Calculated properties

We ran DFT (r2SCAN) on the (201̄) face of Bi₃Pt₂Sb [P2₁] and found that its surface energy is 0.76 J/m².
When Au₈Br₇Cs₈CuI₁₆ [P1] is calculated with r²SCAN+rVV10, the net magnetic moment is 0.00 μB per atom.
When Pd₃SbSn₂ [Cmcm] is calculated with RPBE, the adsorption energy of COOH by RPBE is 0.05 eV.
When Al₅Ir₂Sr [Immm] is calculated with r²SCAN, from the Fermi surface, the mean plasma frequency is 4.66 eV.
When the (12-31) surface of Ce2Co12P7 [P-6] is calculated with the study of a molecule's splitting in DFT (r²SCAN, on a path from the gas that only a learned potential relaxed) (remark: on the CoP2 side of (12−31)), the barrier to splitting gaseous H2 in r2SCAN is 0 eV.
When VO(PO4) (Pnma) is measured, the volume is 11.87 Å³/atom (diffraction). We ran DFT (r2SCAN) on ε-vanadyl phosphate [Cc] and found that its volume is 11.7 Å³ per atom.
When AuMgSb [F4̄3m] is calculated with RPBE (remark: +3.21 eV on another face), the adsorption energy of OOH by RPBE is 2.612 eV.
When CoNi7Si8 [P-1] is calculated with r²SCAN, with the LDA for the positron, the positron lifetime in the perfect crystal is 116 ps.
When NiPt₃Si₄ [P2₁/m] is calculated with DFT-LDA, the shear modulus is 85 GPa and the Young's modulus is 223 GPa.
When hexagonal Laves phase HoOs₂ is calculated with DFT (r2SCAN), the shear modulus is 49 GPa and the Young's modulus is 138 GPa.
We ran RPA on RPBE's orbitals, for r²SCAN+rVV10's lowest face on NiSc [Pm3̄m] and found that its surface energy by the RPA is 1.60 J/m².
When ordered Hg₀.₂Cd₀.₈Te [R3m] is calculated with DFT (r2SCAN), the electronic permittivity by r2SCAN is 8.70.
We ran DFT (r2SCAN) on InOTi₃ [Pm3̄m] and found that its volume is 14.8 Å³ per atom.
We ran r²SCAN+rVV10 on Na₂O₂Sr [P3̄m1] and found that its bulk modulus is 71 GPa.
We ran HSE06 with spin-orbit coupling where it matters, at 300 K on Cu₂Se₂SnTe₂Zn [C2] and found that its density-of-states mass of the holes in HSE06 is 0.50 mₑ.
When K₂O₉Si₃Ti [P6₃/m] is calculated with r²SCAN+rVV10, the holes' least distance to the next band, among the states near their edge is 0.00 eV, the hole mass in the lightest direction is 2.79 mₑ, the hole mass in the heaviest direction is 6.42 mₑ, the distance from the holes' edge to the other spin's is 0.00 eV and the holes' distance to the next band at their edge is 0.11 eV.